Calculated properties

[GGA-PBEsol] Ba4SbTe2Br (space group I4/mmm): ΔE_f = -1.69 eV per atom
[SCAN] orthorhombic Cs₂Te₃ (space group Cmc2₁), -2% strain applied along the [100] axis: electron band mass = 0.43 m₀
[GGA-PBEsol] Cu4Cd3PbBi4 (space group P-43m): theoretical energy band gap = 0.00 eV
[GGA-PBEsol] CuAgAl2S2Te2 (space group C2), P1 order with 50% unlike pairs: relative energy taking the P1 atomic ordering with 67% unlike-species pairs as zero = 22.37 meV per atom
[r2SCAN+D3(BJ)] trigonal Sn₃SeS₃Te₂ (space group P3m1): mean atomic volume = 26.5 Å^3/atom
[GGA-PBEsol] V2CrMo3Mn6 (space group I4mm), at 1.5 GPa: theoretical energy band gap = 0.00 eV
[GGA-PBEsol] TiSb3P (space group Pm), +1% uniaxial strain along [010]: N(E) within ~0.2 eV of E_F = 0.676 states/eV per atom, E_strain = 0.844 meV per atom, σ_uniaxial (tensile > 0) = 0.992 GPa
[r²SCAN] tetragonal Mg₃HfAu₄ (space group P4/mmm): a = 3.255 Å, lattice parameter c = 13.58 Å, density = 11.99 g/cm³, average distance from each atom to its closest neighbor = 2.850 Å
[OFR2] CaRhSe3 (space group Cmcm): N(E) within ~0.2 eV of E_F = 0.546 states/eV per atom
[r²SCAN] orthorhombic Fe₃Pt₂PdNi₆ (space group Pmm2) (remark: doubtful: it includes the strain energy of another functional's geometry): ΔE_f = -0.18 eV per atom
[HSE] orthorhombic Pd₅Ge (space group Cmme) (remark: doubtful: it includes the strain energy of another functional's geometry): ΔE_f = -0.38 eV per atom
[rSCAN] rhombohedral ordered In₀.₂₅Ga₀.₂₅Al₀.₅P (space group R3m): direction-averaged hole mass m_h (harmonic mean) = 0.323 m₀
[SevenNet-0 (machine-learned potential)] AuNi2Sn3 (space group P63/mmc): mean atomic volume = 19.3 Å^3/atom
[r²SCAN] Cs2CdClI3 (space group Immm): Debye temperature Θ_D from the average sound velocity = 102.9 K
[r2SCAN-L] monoclinic CaMg₅Se₆ (space group C2/m): mean atomic volume = 21.2 Å^3/atom
[r2SCAN+SOC] orthorhombic PZO (space group Amm2), +0.75% strain applied along the [001] axis: direction-averaged hole mass m_h (harmonic mean) = 0.618 m₀, E_strain = 0.350 meV per atom, σ_uniaxial (tensile > 0) = 1.020 GPa
[GGA-PBEsol] monoclinic Mn₃AlTe₆ (space group Pm), P = 1.5 GPa: theoretical energy band gap = 0.00 eV
[r²SCAN] rhombohedral Ac₂SH₄ (space group R-3m): ΔE_f = -1.19 eV per atom
[r²SCAN] rhombohedral Pb₇SSe₅Te (space group R3m), +3% strain applied along the [0001] axis: a = 4.341 Å, lattice parameter c = 77.40 Å, density = 7.907 g/cm³, average distance from each atom to its closest neighbor = 3.094 Å, shortest center-to-vertex distance in the Se coordination polyhedron = 3.095 Å, largest Se–ligand distance in the first coordination shell = 3.107 Å
[AM05] SrPbMgH6 (space group P3m1), on the lattice of BaSrMgH6: theoretical minimum direct band gap = 2.232 eV
[MACE-MPA-0 (machine-learned potential)] tetragonal SrAg₂Te₂ (space group I4/mmm): isotropic shear modulus μ (Hill approximation) = 8.63 GPa, E_Hill = 24.07 GPa, total-energy difference E − E_P-3m1 = 58.24 meV per atom, Hill-averaged Poisson ratio = 0.394, longitudinal sound velocity v_l (polycrystalline) = 2.760 km s⁻¹, transverse sound velocity v_t of the polycrystalline aggregate = 1.155 km s⁻¹
[GGA-PBEsol] Cs3NaO8 (space group C2/m): lowest ω_opt(Γ) (< 0 if imaginary) = 40.35 cm^-1
[PBE0] trigonal BaMgAg₂V₂O₈ (space group P-3), +1.6% strain along the [0001] axis, no transverse cell relaxation: theoretical energy band gap = 5.05 eV
[optB86b-vdW] hexagonal Ta₂Co₃Si (space group P6₃/mmc) (remark: doubtful: it includes the strain energy of another functional's geometry): ΔE_f = -0.51 eV per atom
[HSE] Z-phase TaCrN (space group P4/nmm): N(E) within ~0.2 eV of E_F = 0.250 states/eV per atom
[GGA-PBEsol] hexagonal mercuric telluride (space group P6₃/mmc): mean atomic volume = 33.5 Å^3/atom; vs observed: HgTe (F-43m): volume = 34.01 Å³/atom (diffraction)
[r²SCAN] tetragonal NbWFe₂Co₈ (space group P-4m2): N(E) within ~0.4 eV of E_F = 1.082 states/eV per atom, spin polarisation in the vicinity of the Fermi level = -50.28 %, largest single-site spin moment (m_max) = 2.995 μ_B
[PET-OMAD-S (machine-learned potential)] orthorhombic Zr₂N₂Te (space group Immm): isotropic shear modulus μ (Hill approximation) = 47.94 GPa, E_Hill = 125.4 GPa, total-energy difference E − E_P63/mmc = 59.70 meV per atom, Hill-averaged Poisson ratio = 0.307, longitudinal sound velocity v_l (polycrystalline) = 5.429 km s⁻¹, transverse sound velocity v_t of the polycrystalline aggregate = 2.863 km s⁻¹
[optPBE-vdW] rhombohedral Ta₅Cr₂ (space group R-3m), +1.5% biaxial (0001) strain at constant perpendicular cell length: N(E) within ~0.2 eV of E_F = 1.143 states/eV per atom, E_strain = 9.890 meV per atom, ⟨σ_∥⟩ (tension positive) = 6.286 GPa
[PET-OMAD-S (machine-learned potential)] monoclinic Pb₃MoO₆ (space group C2/m): bulk modulus B = 83 GPa
[mBEEF] hexagonal chromium diphosphide (space group P6₃/mmc): ΔE_f = -0.17 eV per atom
[TM] monoclinic LaTlInAsSe₄ (space group P2/m): ΔE_f = -0.72 eV per atom